PBE+U run on EuCuP2 (Pnma) finished: cell volume per atom = 19.3 Å3/atom
GGA-PBE run on ZnSiN2 (zinc silicon nitride) (P3m1), biaxial ε∥ = +2.4%, (0001) plane finished: cell volume per atom = 11.2 Å3/atom
GFN1-xTB (tight binding) run on SiGe (Pmma) finished: cell volume per atom = 23.1 Å3/atom
SevenNet-l3i5 (machine-learned potential) run on VCuO2 (P63/mmc), at 3 GPa finished: cell volume per atom = 11.4 Å3/atom
rSCAN run on TiCo2Ta (P4/mmm) (remark: not the ground state; doubtful) finished: cell volume per atom = 13.9 Å3/atom
GGA-PBEsol run on VW2Mo3C6 (P3m1) finished: cell volume per atom = 10.1 Å3/atom
PET-MAD-S 1.6 (machine-learned potential) run on GaAl3PAs3 (R3m) finished: cell volume per atom = 22.3 Å3/atom
GGA-PBE run on Ti7Ag3Al4 (P4mm) finished: cell volume per atom = 16.6 Å3/atom
r²SCAN run on Ag2O (argentous oxide) (Fm-3m) finished: cell volume per atom = 15.5 Å3/atom; vs experiment: Ag2O (Pn-3m): volume 17.98 Å³/atom (diffraction)
GGA-PBEsol run on AlLuO3 (P3m1) finished: cell volume per atom = 11.7 Å3/atom
PET-OMat-S (machine-learned potential) run on Y2Ni2BiSb (R3m), -3% biaxial strain in the (0001) plane finished: cell volume per atom = 21.3 Å3/atom
PET-OMat-S (machine-learned potential) run on SnSi3Ge4 (Pmm2), -3% biaxial strain in the (001) plane finished: cell volume per atom = 22.8 Å3/atom
GGA-PBEsol run on YAl2 (Fd-3m), +1.5% biaxial strain in the (001) plane finished: cell volume per atom = 20.3 Å3/atom
DFT-LDA run on ZrSn3S8 (Pm) finished: cell volume per atom = 21.4 Å3/atom
GGA-PBEsol run on NbZr2O6 (P-3m1), +3.6% biaxial strain in the (0001) plane finished: cell volume per atom = 10.8 Å3/atom
GGA-PBE run on PdAu6CuIn2 (P3m1) finished: cell volume per atom = 20.1 Å3/atom
WC run on α-wolfram finished: cell volume per atom = 15.8 Å3/atom; vs experiment: volume 15.85 Å³/atom (diffraction)
MACE-MPA-0 (machine-learned potential) run on HfW5N6 (P-31m) finished: cell volume per atom = 10.3 Å3/atom
GFN1-xTB (tight binding) run on In2Ga2AlAs5 (R3m), +2% biaxial strain in the (0001) plane finished: cell volume per atom = 25.1 Å3/atom
PET-OMat-S (machine-learned potential) run on CrW2CN2 (Amm2), -0.5% [100] uniaxial strain finished: cell volume per atom = 9.8 Å3/atom
GGA-PBEsol run on Ba2TiZrO6 (P4/mmm), +1% uniaxial strain along [100] finished: cell volume per atom = 13.6 Å3/atom
GGA-PBE run on Mo (molybdenum) (Fm-3m) finished: cell volume per atom = 16.0 Å3/atom; vs experiment: Mo (Im-3m): volume 15.59 Å³/atom (diffraction)
PET-OMAD-S (machine-learned potential) run on orthorhombic dibarium silicate, at 6 GPa finished: cell volume per atom = 14.7 Å3/atom; vs experiment: Ba2SiO4 (Pnma) at ambient pressure: volume 15.84 Å³/atom (diffraction)
DFT-LDA run on Cd5Hg2S7 (R3m) finished: cell volume per atom = 24.5 Å3/atom